DFT results

LDA gives strontium iridium aluminum silicide (SrIrAl4Si2) (space group P4/mmm) an E_f of -0.58 eV atom⁻¹.
PBEsol gives Na2Bi2O2SSe (space group P4mm) ([001] axis strained uniaxially by +1.5%) a ΔE vs. the undeformed cell of 0.953 meV per atom and a σ (uniaxial, tension positive) of 1.092 GPa.
HSE06 gives A15 V3Sb an E_f of -0.37 eV atom⁻¹.
MACE-MPA-0 (machine-learned potential) predicts that Nb2Ti2GeSi (space group P4mm) has an E_f of -0.57 eV atom⁻¹.
AM05 gives BiAgSeS (space group P3m1) an E_f of -0.23 eV atom⁻¹.
PBEsol predicts that BaHfAs2O8 (space group C2/m) (with the lattice vectors of BaTiAs2O8) (remark: without LO-TO splitting) has a top zone-centre optical mode of 942 cm⁻¹.
BLYP gives Zr4GeSi (space group I422) (remark: doubtful: it includes the strain energy of another functional's geometry) an E_f of -0.60 eV atom⁻¹.
HSE06 gives strontium ruthenium aluminum oxide (Sr2RuAlO6) (space group Fm-3m) (remark: not the ground state) a maximum local spin moment of 1.788 Bohr magnetons.
HSE06 gives LaPdHgGa2 intermetallic (space group F222) an average DOS within approximately ±0.4 eV of the Fermi level of 0.485 states/eV per atom.
MS-B86bl predicts that TiRh4 intermetallic (space group I4/mmm) has an average DOS within approximately ±0.2 eV of the Fermi level of 1.109 states/eV per atom.
PET-OMat-S (machine-learned potential) predicts that CuAgHgGeS3Te (space group P1) has a Hill shear modulus of 19.10 GPa, a Young's modulus E in the Hill approximation of 50.74 GPa, a highest zone-center phonon frequency of the computed cell of 331.0 cm⁻¹, an energy of mixing ΔE_mix (reference states: Ag2HgGeS3Te and Cu2HgGeS3Te, both in space group Cm) of -0.397 meV per atom, a Poisson's ratio from the Hill-averaged bulk and shear moduli of 0.329 and an aggregate compressional wave velocity VP of 3.601 km/s.
PBEsol predicts that potassium lanthanum silver iodide (KLaAg2I6) (space group R3) has an electron band mass of 0.47 mₑ.
PBEsol gives Zr2Pt2S2Te3Se3 (space group Cm) (remark: doubtful: it includes the strain energy of another functional's geometry) an energy of mixing ΔE_mix (reference states: ZrPtSSe3 and ZrPtSTe3, both in space group Pm) of 13.92 meV per atom.
r2SCAN predicts that copper tin sulfide (Cu2SnS3) (space group Cc) (remark: without LO-TO splitting) has a top zone-centre optical mode of 354 cm⁻¹.
PET-OMAD-S (machine-learned potential) gives ordered ScSe0.75S0.25 (space group Pm-3m) a Hill shear modulus of 44.65 GPa, a Young's modulus E in the Hill approximation of 115.4 GPa, a second-order elastic constant C11 of 231.9 GPa, a second-order elastic constant C12 of 22.98 GPa, a second-order elastic constant C44 of 23.15 GPa and a Poisson's ratio from the Hill-averaged bulk and shear moduli of 0.292.
LDA gives vanadium molybdenum antimonide (VMoSb4) (space group Cm) an average DOS within approximately ±0.2 eV of the Fermi level of 0.582 states/eV per atom.
HSE06 gives Ti4Mo intermetallic (space group C2/m) (remark: doubtful: it includes the strain energy of another functional's geometry) an E_f of -0.01 eV atom⁻¹.
r2SCAN predicts that beryllium tin lead phosphide (Be2SnPbP4) (space group I-4) has a density ρ of 4.768 g cm⁻³, a nearest-neighbor distance averaged over all atoms of 2.286 angstrom, a unit-cell parameter a of 5.450 angstrom, a c lattice constant of 10.97 angstrom and a ⟨d⟩ from the Pb site to its 4 NNs of 2.600 angstrom.
r2SCAN gives beryllium cadmium selenide (BeCdSe2) (space group I-42d) a frequency of the lowest Γ-point optical mode (negative values denote imaginary frequencies) of 61.21 cm⁻¹, a κl,avg (300 K) of 7.114 W/m·K, a phonon thermal conductivity perpendicular to the c-axis at 300 K of 7.471 W/m·K, a phonon thermal conductivity along the c-axis at 300 K of 6.401 W/m·K and a κl,avg (300 K, no isotope scattering) of 7.332 W/m·K.
r2SCAN predicts that ZnZrNi2 intermetallic (space group P4/mmm) has a density ρ of 8.122 g cm⁻³, a nearest-neighbor distance averaged over all atoms of 2.588 angstrom, a unit-cell parameter a of 3.085 angstrom, a c lattice constant of 5.887 angstrom and a ⟨d⟩ from the Zn site to its 14 NNs of 2.754 angstrom.
GW (G₀W₀@HSE06) predicts that 2H β-GaSe (at p = 0.5 GPa) has a calculated minimum direct band gap of 2.434 eV. Measurements on GaSe (P63/mmc) at ambient pressure find a smallest direct gap of 1.97 eV (powder, diffuse reflectance).
PBEsol gives sodium iridium telluride (NaIrTe2) (space group P-3m1) (remark: doubtful) a static dielectric constant κ of 18.7.
r2SCAN predicts that ordered Mg0.8Hg0.2S (space group R3m) (remark: without LO-TO splitting) has a top zone-centre optical mode of 406 cm⁻¹.
r2SCAN gives LuNi4Ga intermetallic (space group F-43m) a mean atomic volume of 13.1 Å^3/atom.